How well do first-principles methods describe corkite (PbFe3(PO4)(SO4)(OH)6)?

Volume
- calculated, r2SCAN+U: 9.97 Å³/atom
- measured: 9.90 Å³/atom (diffraction)

Density
- calculated, r2SCAN+U: 4.28 g/cm³
- measured: 4.295 g/cm³ (corkite)